Crystal	Space group	Case	Method	Remark	Result	experiment
Rb<sub>2</sub>LiAlF<sub>6</sub>	P-3m1, No. 164	-2% (11-20) biaxial strain	HSE06 hybrid DFT	-	lowest q = 0 optical phonon frequency ν<sub>opt</sub> (minus sign if imaginary) 44.29 cm^-1	-
La<sub>4</sub>Zr<sub>4</sub>BiPb<sub>3</sub>	I4mm, No. 107	-	GGA-PBEsol	-	theoretical E<sub>g</sub> 0.00 eV	-
InGaAl3Sb5	R3m	-	optB88-vdW	doubtful: it includes the strain energy of another functional's geometry	heat of formation -0.18 eV atom⁻¹	-
RuCuAl<sub>4</sub>	P3m1, No. 156	-	PET-OMAD-S (machine-learned potential)	without LO-TO splitting	maximum zone-center phonon frequency (no LO-TO splitting) 335 cm^-1	-
Sc6Sn2SiTe3	C2/m	-	GGA-PBEsol	doubtful: it relaxed to a cell whose proportions differ from the given one's by over 8%	mean density of states in a window of roughly ±0.4 eV centred on E<sub>F</sub> 0.345 states/eV per atom; Voigt–Reuss–Hill shear modulus 33.26 GPa; isotropic Young's modulus in the Voigt–Reuss–Hill (VRH) scheme 85.73 GPa; ω<sub>max</sub>(Γ) of the simulation cell 304.5 cm^-1; mixing energy relative to Sc<sub>2</sub>SiTe and Sc<sub>2</sub>SnTe in the R-3m structure 6.606 meV per atom; ν (Hill average) 0.289	-
Ag<sub>3</sub>PdAl<sub>3</sub>	I4mm, No. 107	-	r2SCAN meta-GGA	-	ρ<sub>calc</sub> 7.638 g/cc; average nearest-neighbour interatomic distance 2.658 angstrom; lattice parameter along the a axis 3.316 angstrom; c-axis length 20.21 angstrom; average distance d<sub>avg</sub> from Ag to the 12 nearest atoms 2.902 angstrom; average distance d<sub>avg</sub> from Pd to the 12 nearest atoms 2.843 angstrom	-
Y2Ir2In	Immm	-1.5% biaxial strain in the (100) plane	PET-OMAD-S (machine-learned potential)	-	volume per atom 20.6 Å^3/atom	-
Cu<sub>2</sub>In	Fd-3m, No. 227	-	SCAN	doubtful: it includes the strain energy of another functional's geometry	heat of formation -0.04 eV atom⁻¹	Cu2In (η, P63/mmc): formation enthalpy -24 kJ/mol
wurtzite AlAs	P63mc	+1.2% uniaxial strain along [0001]	AM05	-	theoretical E<sub>g</sub> 1.57 eV	unstrained AlAs (F-43m): band gap 2.16 eV
BaPdInSn	R3m, No. 160	-	r2SCAN meta-GGA	-	volume per atom 29.5 Å^3/atom	-
Ca<sub>2</sub>RhCuGa	Imm2, No. 44	under 2 GPa	HISS	-	volume per atom 20.4 Å^3/atom	-
Hf2GaN	P63/mmc	-	r2SCAN meta-GGA	without LO-TO splitting	maximum zone-center phonon frequency (no LO-TO splitting) 533 cm^-1	-
ordered In<sub>0.75</sub>Al<sub>0.25</sub>As	P3m1, No. 156	-	AM05	-	lowest q = 0 optical phonon frequency ν<sub>opt</sub> (minus sign if imaginary) 37.21 cm^-1	-
Ni<sub>2</sub>AuZn<sub>3</sub>	P4/mmm, No. 123	at the lattice parameters of Ni<sub>2</sub>AuCu<sub>3</sub>	HSE06 hybrid DFT	doubtful	mean density of states in a window of roughly ±0.2 eV centred on E<sub>F</sub> 0.282 states/eV per atom	-
GaAlSe<sub>3</sub>	Cmc2<sub>1</sub>, No. 36	-	r²SCAN+D3(BJ)	-	conduction-band effective mass 0.39 mₑ	-
ordered YSc<sub>0.5</sub>In<sub>0.5</sub>N<sub>2</sub>	P4/mmm, No. 123	+1.5% (001) biaxial strain	r2SCAN meta-GGA	-	lattice strain perpendicular to the (001) planes -0.859 %	-
CaLu<sub>2</sub>AlO	P4/mmm, No. 123	-	SevenNet-0 (machine-learned potential)	-	lowest q = 0 optical phonon frequency ν<sub>opt</sub> (minus sign if imaginary) 69.84 cm^-1	-
Mo<sub>2</sub>BP	P6<sub>3</sub>/mmc, No. 194	-	PET-OMAD-S (machine-learned potential)	without LO-TO splitting	maximum zone-center phonon frequency (no LO-TO splitting) 611 cm^-1	-
NiAuAl<sub>2</sub>	P3m1, No. 156	-	HSE06 hybrid DFT	-	mean density of states in a window of roughly ±0.2 eV centred on E<sub>F</sub> 0.307 states/eV per atom; Fermi velocity averaged over the Fermi surface 8.596 10⁵ m/s; Voigt–Reuss–Hill shear modulus 32.50 GPa; isotropic Young's modulus in the Voigt–Reuss–Hill (VRH) scheme 89.38 GPa; second-order elastic constant C<sub>11</sub> 144.8 GPa; second-order elastic constant C<sub>12</sub> 97.00 GPa	-
BaMg<sub>3</sub>O<sub>4</sub>	Pm-3m, No. 221	-	rigid-ion Morse (force field)	doubtful: the cell and its end members may not have kept one structure	mixing energy relative to MgO and BaO in the Fm-3m structure 584.1 meV per atom	-
Ca2AgIn	P4/mmm	-	r²SCAN-L	-	heat of formation -0.39 eV atom⁻¹	-
Ba<sub>2</sub>ZrPdO<sub>6</sub>	Fm-3m, No. 225	-	r2SCAN meta-GGA	-	incompressibility 165 GPa	-
ordered Sr<sub>0.5</sub>Ca<sub>0.5</sub>AuGa	P-3m1, No. 164	-1.5% [1-100] uniaxial strain	HSE06 hybrid DFT	-	theoretical E<sub>g</sub> 0.00 eV	-
ordered Sn<sub>0.5</sub>Si<sub>0.5</sub>O<sub>2</sub>	Cmmm, No. 65	+1% [001] uniaxial strain	rigid-ion Morse (force field)	-	strain energy 0.946 meV per atom; uniaxial stress (+ tensile, − compressive) 2.985 GPa	-
Cd<sub>2</sub>TiSe<sub>2</sub>S<sub>2</sub>	Fmm2, No. 42	at the lattice parameters of Cd<sub>2</sub>SnSe<sub>2</sub>S<sub>2</sub>	WC	-	theoretical smallest valence-to-conduction band gap at the same k-point 1.467 eV	-
K<sub>3</sub>VO<sub>4</sub> (tripotassium vanadate)	Imm2, No. 44	-	HSE06 hybrid DFT	-	heat of formation -2.16 eV atom⁻¹	-
CsTiO6Br	P312	-	MACE-MPA-0 (machine-learned potential)	-	heat of formation -1.21 eV atom⁻¹	-
AlW<sub>4</sub>	I4/m, No. 87	-	r2SCAN meta-GGA	without LO-TO splitting	maximum zone-center phonon frequency (no LO-TO splitting) 317 cm^-1	-
Sc<sub>2</sub>Te<sub>2</sub>Se	Cc, No. 9	-	HSE06 hybrid DFT	-	volume per atom 28.2 Å^3/atom	-
SrCd<sub>2</sub>Si<sub>2</sub>	I4/mmm, No. 139	-	GGA-PBEsol	-	electrical resistivity at 300 K 31.8 micro-ohm cm	-
CsBi<sub>2</sub>F<sub>7</sub>	Cmmm, No. 65	-0.75% [001] uniaxial strain	DD-RSH-CAM	-	theoretical smallest valence-to-conduction band gap at the same k-point 7.274 eV	-
NaCa<sub>2</sub>PO	P4/mmm, No. 123	-	SOGGA	-	second-order elastic constant C<sub>13</sub> 18.56 GPa; second-order elastic constant C<sub>33</sub> 147.2 GPa; second-order elastic constant C<sub>44</sub> 40.19 GPa; ν (Hill average) 0.193; speed of sound (longitudinal, polycrystalline) 7.044 km s⁻¹; transverse sound velocity v<sub>t</sub> of the polycrystalline aggregate 4.344 km s⁻¹	-